Calculated properties

Within MACE-MPA-0 (machine-learned potential), Pb<sub>2</sub>TaSnO<sub>6</sub> [P4/mmm] is found to have a minimum optical phonon frequency ω<sub>min</sub> at the Γ point (imaginary modes negative) of -117.1 cm⁻¹.
cubic KBH4 [F-43m] (-1% uniaxial strain along [110]) was studied in PBE (remark: doubtful), where its m<sub>e</sub>* equals 0.69 m_e.
LiNa<sub>5</sub>S<sub>6</sub> [Amm2] was studied in PET-MAD-S 1.6 (machine-learned potential), where its V/N equals 21.4 A^3/atom.
1T-NiTe<sub>2</sub> ((10-10) plane strained biaxially by +1.5%) was studied in LDA, where its V/N equals 21.5 A^3/atom. In experiments on unstrained NiTe2 (P-3m1), the volume is 22.94 Å³/atom (diffraction).